Computed values

Q: What does r²SCAN give for pyrite-type PtP2 (space group Pa-3)?
A: The density is 9.110 g/cm^3, the average nearest-neighbor distance is 2.252 Å, the lattice parameter a is 5.723 Å and the mean distance between the platinum site and the 6 closest atoms is 2.403 Å.
In the lab, it shows a density of 9.01 g/cm³ (298 K) and a = 5.695 Å (C2).

Task: estimate the PET-OMat-S (machine-learned potential) result for Ag4Ni4Bi (space group I4/mmm).
Answer: ΔHf 0.25 eV per atom

Q: What does vdW-DF2 give for Cs3Cu2I (space group P4/mmm) (on the lattice of Cs3Au2I)?
A: The elastic modulus C33 is 19.45 GPa, the elastic modulus C44 is 5.23 GPa, the isotropic Poisson ratio (VRH) is 0.258, the longitudinal sound velocity vl (polycrystalline) is 2.188 km s⁻¹, the transverse elastic wave velocity in the polycrystal is 1.250 km s⁻¹ and the Debye temperature derived from elastic moduli is 114.8 K.

Task: estimate the GGA-PBEsol result for MnCoZn2 (space group I4/mmm, #139) (at p = 9 GPa).
Answer: total magnetic moment per atom 1.04 μB/atom

Q: What does PBEsol+D3(BJ) give for Li5PTe (space group P4/mmm)?
A: The me* is 0.39 m_0.

Task: estimate the r²SCAN result for epsilon1-Cu3Ge (space group Pmmn) (-1% uniaxial strain along [100]).
Answer: average volume per atom 12.3 Å³ per atom

Q: What does SevenNet-l3i5 (machine-learned potential) give for Sr2Cu2TiSe5 (space group C2/m)?
A: The ΔHf is -1.17 eV per atom.

Q: What does GGA-PBEsol give for In3Ga4BSb8 (space group P3m1, #156) (ε_[11-20] = -1.2%, uniaxial)?
A: The average volume per atom is 29.1 Å³ per atom.

Q: What does r²SCAN give for PdCoNiAuIn6 (space group Pm, #6) (-3% equibiaxial strain in (001))?
A: The lattice parameter a is 5.331 Å, the b-axis lattice constant is 4.367 Å, the c-axis lattice parameter is 8.081 Å, the density is 9.799 g/cm^3, the average nearest-neighbor distance is 2.652 Å and the shortest In–X distance (X in the first shell) is 2.632 Å.

Task: estimate the LDA result for alpha-quartz SiO2 (space group P3_121, #152).
Answer: average volume per atom 11.4 Å³ per atom
In experiments on it, the volume is 12.56 Å³/atom (diffraction).

Q: What does rev-vdW-DF2 give for SbSeBr (space group P3m1, #156) (P3m1 atomic arrangement with 38% mixed pairs)?
A: The average volume per atom is 30.0 Å³ per atom.

Q: What does HSE06 give for Ta2VSnSe8 (space group P3m1, #156) (ε_[11-20] = -2%, uniaxial)?
A: The calculated band-gap energy is 0.00 eV.

Task: estimate the rVV10 result for C6H2B2Cl2Se4 (space group P-1) (-1% biaxial strain in the (001) plane).
Answer: total energy per atom referenced to zero strain 0.126 meV atom⁻¹ and ⟨σ∥⟩ (tension positive) -0.115 GPa

Q: What does r²SCAN give for BaMgSi (space group P6_3/mmc, #194)?
A: The elastic modulus C44 is 29.39 GPa, the isotropic Poisson ratio (VRH) is 0.190, the longitudinal sound velocity vl (polycrystalline) is 4.718 km s⁻¹, the transverse elastic wave velocity in the polycrystal is 2.918 km s⁻¹ and the Debye temperature derived from elastic moduli is 306.0 K.

Task: estimate the r²SCAN result for beta-MgMoO4 (space group C2/m) (+3% uniaxial strain along [100]).
Answer: average volume per atom 13.5 Å³ per atom
When unstrained MgMoO4 (C2/m) is measured, the volume is 13.23 Å³/atom (293 K, diffraction).

Task: estimate the r2SCAN+SOC result for CrFe3Te4 (space group P-43m, #215).
Answer: total magnetic moment per atom 1.25 μB/atom